DFT results

| Compound | Symmetry | Theory | Remark | Computed electronic band gap [eV] | measured |
|---|---|---|---|---|---|
| HgIBr | Cmc2₁ | DFT-HSE06 | - | 2.90 | HgIBr (alloy, Cmc21): band gap 2.7 eV (approximate absorption edge from UV-vis diffuse reflectance) |
| TiZrN₂ | R3̄m | DFT-r2SCAN | - | 0.00 | - |
| BiTeF | R-3m | DFT-HSE06 | - | 1.73 | - |
| BeRh₂Zr | Fm3̄m | DFT-r2SCAN | - | 0.00 | - |
| KBaAu3Sb2 | R-3m | DFT-HSE06 | - | 0.10 | - |
| satterlyite (Fe₂PO₅H) | - | r2SCAN+U | - | 2.94 | - |
| ThCs₂F₆ | P3̄m1 | DFT-HSE06 | - | 8.43 | - |
| MoCrO₃ | R3̄ | r2SCANh | - | 2.08 | - |
| TaGdN₂ | P6₃/mmc | DFT-PBE | - | 0.00 | - |
| Bi₃PbO₈ | C2 | DFT-r2SCAN | - | 0.00 | - |
| VO₂ | Pbca | DFT-r2SCAN | - | 0.00 | VO2 (monoclinic M1, P21/c): optical gap 0.6 eV (insulating phase) |
| ZrAl₃ZnN₅ | R3m | DFT-HSE06 | - | 2.93 | - |
| Tb₂O₃ | R3̄c | DFT-HSE06 | 4f levels left out | 5.77 | Tb2O3 (Ia-3): band gap 3.8 eV |
| In₃Mn₂Li₃O₈ | P3m1 | r2SCAN+U | - | 1.00 | - |
| Al₄PtCo₂ | P4/mmm | DFT-PBE | - | 0.00 | - |
| MoThTe₂O₉ | C2/c | DFT-HSE06 | - | 4.38 | - |